Calculated properties

AgAl3As2Se2 (P-4m2) was studied in r2SCAN+D3(BJ)-ATM, where its volume per atom equals 23.5 Å³ per atom.
Experimentally, unstrained ZnO (P63mc) has a volume of 11.90 Å³/atom (293 K, diffraction). Within r2SCAN+D3(BJ), zinc oxide (ZnO) (uniaxial strain ∥ [1-100]: -0.5%) is found to have a volume per atom of 11.7 Å³ per atom.
the Mg-Pt-In compound MgPt2In (I4/mmm) (-3% equibiaxial strain in (001)) was studied in optB88-vdW, where its volume per atom equals 16.6 Å³ per atom.
full-Heusler TaFe2Al (Fm-3m) (at 16 GPa) was studied in PET-MAD-S 1.6+D3(BJ) (machine-learned potential), where its volume per atom equals 11.7 Å³ per atom.
the Cd-La-Zn compound Cd2LaZn3 (P6/mmm) was studied in PET-OMat-S (machine-learned potential), where its volume per atom equals 21.2 Å³ per atom.
the cadmium mercury sulfide CdHgS2 (Cm) was studied in N12, where its volume per atom equals 25.3 Å³ per atom.
SnSi6C (P3m1) was studied in GFN1-xTB (tight binding), where its volume per atom equals 19.6 Å³ per atom.
Within DFT-HSE06, Ca2SeTe (P-6m2) is found to have a volume per atom of 36.2 Å³ per atom.